We ran r²SCAN+D4 on triclinic C9H5N in P-1 (at 3 gigapascals) (remark: doubtful) and found that its electron band mass is 1.80 m0. When Lu2Ni2O7 in Fd-3m is calculated with DFT (PBEsol), the electron band mass is 0.84 m0. When orthorhombic AtBr2Cl in Cmc21 is calculated with HSE06+D3 (remark: doubtful: it relaxed to a cell whose proportions differ from the given one's by over 8%), the electron band mass is 0.89 m0. In the lab, InP (P63mc) shows an electron mass of 0.078 m_e (nanostructure, along c, magneto-photoluminescence up to 29 T). When WZ indium(III) phosphide (shear strain of +1.5% between the [0001] and [1-100] directions) is calculated with HSE06 hybrid DFT, the electron band mass is 0.09 m0. When monoclinic Ca5S4Se in C2/m (shear strain of +0.75% between the [001] and [010] directions) is calculated with DFT (PBEsol) (remark: doubtful), the electron band mass is 0.39 m0. We ran GLLB-SC on triclinic Pb4H6Cl10Si4 in P-1 and found that its electron band mass is 1.07 m0. We ran DFT (PBEsol) on cubic RbKCdTe in F-43m and found that its electron band mass is 0.35 m0. We ran DFT-LDA on orthorhombic PtGeS in Pca21 and found that its electron band mass is 0.22 m0. When tetragonal BaTiSn2O6 in P4mm is calculated with PBEsol+U, the electron band mass is 0.31 m0. Experiment gives Ag2Se (P212121) an electron mass of 0.19 m_e (in equilibrium with silver). We ran DFT (PBEsol) on orthorhombic Ag2Se (silver(I) selenide) in Cmcm and found that its electron band mass is 0.19 m0. When monoclinic C18H10Cl2Sb2 in P21/c is calculated with rVV10, the electron band mass is 1.63 m0. We ran r2SCAN meta-GGA on triclinic BaSc2S4O12 in P-1 (remark: doubtful) and found that its electron band mass is 1.78 m0.